Computed values

According to PBEsol, tetragonal KNa3S2 (P-4m2) has a static dielectric constant κ of 7.7.
At the r²SCAN+SOC level, Cu3Zn (P4/mmm) shows an atomic volume of 11.9 Å³/atom.
At the HSE06 level, tetragonal Ti3Au (P4/mmm) ((001) biaxial strain, ε = +2%) shows an atomic volume of 17.3 Å³/atom. As measured, unstrained Ti3Au (Pm-3m) has a volume of 17.83 Å³/atom (diffraction).
According to r2SCAN, SrCuPtGa2 (I-4m2) has a DOS within ~0.2 eV of EF of 0.470 states/eV per atom, a Drude ħω_p (rms average over x, y and z) of 5.519 eV, a bare in-plane plasma frequency ωp,ab of 5.808 eV, a ħω_p,c of 4.891 eV, a product of resistivity and electron mean free path, averaged over directions of 11.96 10⁻¹⁶ Ω m² and a basal-plane ρλ of 10.23 10⁻¹⁶ Ω m².
According to vdW-DF-cx, monoclinic PdAlF6 (C2/m) has an atomic volume of 12.1 Å³/atom.
At the r²SCAN+rVV10 level, tetragonal LaRuZnB2 (I-4m2) shows an atomic volume of 15.0 Å³/atom.
At the PBEsol level, VWCuPt (Pmmm) shows an atomic volume of 13.6 Å³/atom.
At the PBEsol level, Ge2N2O (I4/mmm) shows a DOS within ~0.2 eV of EF of 0.141 states/eV per atom.
At the r2SCAN level, K3RbGe2As4 (Cm) (+1% uniaxial strain along [100]) (remark: without LO-TO splitting) shows a highest-frequency Γ mode without LO–TO splitting of 271 1/cm.
At the DD-r²SCANH level, alpha-GeTe (R3m) ((0001) biaxial strain, ε = +1%) shows a calculated smallest valence-to-conduction band gap at the same k-point of 0.942 eV.
According to PET-MAD-S 1.6 (machine-learned potential), MoSi5C6 (P3m1) has an atomic volume of 10.7 Å³/atom.
At the PBEsol level, tetragonal MgCd2Sn (P4/mmm) shows a DOS within ~0.2 eV of EF of 0.381 states/eV per atom, a Voigt–Reuss–Hill shear modulus of 12.90 GPa, a Young's modulus (Voigt–Reuss–Hill average) of 35.84 GPa, a c11 of 82.43 GPa, a c12 of 40.65 GPa and a c13 of 41.86 GPa.
According to BEEF-vdW, ZrAuGa (C2/m) has a heat of formation of -0.49 eV per atom.
At the r²SCAN+rVV10 level, Cu2CrS4 (P-42m) (+2% biaxial strain in the (001) plane) (remark: doubtful) shows a wavenumber of the lowest-lying optical phonon at the Brillouin zone centre (negative if imaginary) of 96.28 1/cm.
According to PBEsol, rhombohedral CaHgBr2 (R-3m) has a me* of 0.60 m_0.
At the HSE06 level, tetragonal Mg3BN3 (P4/mmm) (-1.2% uniaxial strain parallel to [110]) shows a calculated smallest valence-to-conduction band gap at the same k-point of 1.474 eV.
At the PBEsol level, rhombohedral Al3B2P3Sb2 (R3m) shows a heat of formation of -0.02 eV per atom.
According to vdW-DF-cx, tetragonal Ga3N2P (I-4m2) has a heat of formation of -0.37 eV per atom.
At the r2SCAN level, L12 MnNi3 (ε_biax = +1.6% in the (001) plane, all other strains zero) shows a total magnetic moment per atom of 1.40 μB per atom. Experiment gives unstrained MnNi3 (Cu3Au type, Pm-3m) a saturation moment per atom of 1.1 μB (0 K, ordered state).
According to r²SCANh, tetragonal Cu2InGaSe4 (I-42m) (same cell size and shape as Cu2InGaS4) has a calculated E_gap of 1.29 eV.
At the PBEsol level, tetragonal Cs3KPt2H4 (P-4m2) (same cell size and shape as KRb3Pt2H4) shows a wavenumber of the lowest-lying optical phonon at the Brillouin zone centre (negative if imaginary) of 14.40 1/cm, an average electronic part of the relative permittivity of 3.893, a static refractive index n(0) averaged over directions of 1.973 and an optical anisotropy Δn (ne − no) of 0.001.
According to LDA, orthorhombic SrYAgSe3 (Cmcm) (remark: doubtful: it includes the strain energy of another functional's geometry) has a heat of formation of -1.53 eV per atom.
According to HISS, rhombohedral Sr2Au3Ge (R-3m) ((0001) biaxial strain, ε = -0.75%) has an atomic volume of 22.8 Å³/atom.
At the GFN1-xTB (tight binding) level, InGa5As6 (P31m) (-3% uniaxial strain along [11-20]) shows an atomic volume of 23.8 Å³/atom.